Calculated properties

At the hybrid DFT (HSE06) level, a neutral Ag vacancy (site 5 of 6) in Ag9In4 (P-43m) (52-atom cell) shows a density of states N(E) averaged over approximately E_F ± 0.4 eV of 0.198 states/eV per atom. At the MACE-MPA-0 (machine-learned potential) level, a neutral missing Si atom (VSi) (site 1 of 2) in ruthenium cobalt nickel silicide (RuCoNi2Si8) (I4/mmm) (24-atom cell, chemical potentials of the pure elements) shows a formation enthalpy of 1.54 eV. At the DFT-PBEsol level, Pt2Au intermetallic (P-3m1) shows a density of states N(E) averaged over approximately E_F ± 0.2 eV of 1.177 states/eV per atom and a mean Fermi velocity ⟨v_F⟩ of 4.183 10⁵ m/s. At the DFT (r2SCAN) level, a (11-20) slab of Ni2CuAl4 intermetallic (R3m) (4.1 Å thick layer) (remark: doubtful: the k-mesh, or the interpolation on it, may be too coarse) shows a density of states N(E) averaged over approximately E_F ± 0.2 eV of 0.582 states/eV per atom. According to DFT (LDA), a (11-20) slab of lanthanum scandium oxide (LaScO3) (P-6m2) (17.8 Å thick layer) has a calculated energy band gap of 0.71 eV. As measured, bulk LaScO3 (Pnma) has a band gap of 6.0 eV (onset of optical conductivity). At the SevenNet-l3i5 (machine-learned potential) level, O replacing S (OS) in stannite Ag2ZnSnS4 (sublattice concentration 1/16) shows a substitution energy of -0.72 eV. At the hybrid DFT (HSE06) level, a (010) slab of barium tin sulfide (Ba5SnS6) (C2/m) (13.3 Å thick layer) shows a calculated minimum direct band gap of 2.593 eV. At the PET-OMAD-S (machine-learned potential) level, a (001) slab of titanium tantalum germanide (Ti2TaGe6) (C222) (20.2 Å thick layer) shows a surface formation energy of 1.54 J m-2. According to DFT-PBEsol, the (001) surface of TiVSn (I4/mmm) (7.1 Å film) has a surface formation energy of 1.00 J m-2. At the DFT (r2SCAN) level, ScZrCoZn intermetallic (F-43m) shows a ΔE_f of -0.25 eV atom⁻¹. According to DFT (r2SCAN), a (110) slab of Sr4AuGa intermetallic (P4/mmm) (8.2 Å thick layer) has a calculated energy band gap of 0.00 eV. At the TASK level, Si replacing P (SiP) in LaCrP2O8 (P-3) (sublattice concentration 1/6) shows a cell spin magnetic moment of 7.995 μ_B and a highest spin moment of any atom of 2.796 μ_B.